Computed values

DD-RSH-CAM run on rhombohedral MgCd₂WO₆ [R3], pressurized to 10 GPa finished: theoretical minimum direct band gap = 5.218 eV
DD-RSH-CAM run on tetragonal ordered GaP₀.₂As₀.₈ [I4̄m2], -1.6% isotropic strain within the (001) plane finished: theoretical minimum direct band gap = 1.706 eV; vs expt.: unstrained GaP0.2As0.8 (alloy, F-43m): band gap 1.62 eV (300 K)
AM05 run on monoclinic BaSiS₃ [C2/m], lattice parameters set to BaSiSe₃ values finished: theoretical minimum direct band gap = 3.119 eV
B3PW91 run on rhombohedral CdAlAsSe [R3m], -2% isotropic strain within the (0001) plane finished: theoretical minimum direct band gap = 2.255 eV
HISS run on tetragonal Mg₂AgInS₄ [I4̄2m] finished: theoretical minimum direct band gap = 3.326 eV
DD-r²SCANH run on cubic ordered Mg₀.₂₅Zn₀.₇₅O [P4̄3m], pressurized to 6 GPa finished: theoretical minimum direct band gap = 4.022 eV; vs expt.: Mg0.25Zn0.75O (alloy, P63mc): band gap 3.83 eV (film, optical absorption)
evGW0@r²SCAN run on trigonal InAl₂AsSb₂ [P3m1] finished: theoretical minimum direct band gap = 0.654 eV
r2SCAN run on Au2ZnSiS2Se2 [C2] finished: theoretical minimum direct band gap = 1.219 eV
CAM-B3LYP run on InP, -2.25% (110) biaxial strain, out-of-plane dimension fixed finished: theoretical minimum direct band gap = 4.014 eV; vs expt.: unstrained InP (cubic (-43m), F-43m): band gap 1.35 eV
PBEsol+D3 run on tetragonal Bi₂OS₂ [P4/nmm], +1.5% isotropic strain within the (110) plane finished: theoretical minimum direct band gap = 0.791 eV; vs expt.: unstrained Bi2OS2 (tetragonal layered, CeOBiS2 type, P4/nmm): band gap 0.99 eV (powder, diffuse reflectance)
PBEsol run on baddeleyite-type HfO₂, +2% isotropic strain within the (010) plane finished: theoretical minimum direct band gap = 4.079 eV; vs expt.: unstrained HfO2 (monoclinic, P21/c): smallest direct gap 5.61 eV (powder, 300 K, diffuse reflectance)
AK13 run on hexagonal Al₃PAs₂ [P6₃mc], -3% strain applied along the [11̄00] axis finished: theoretical minimum direct band gap = 2.911 eV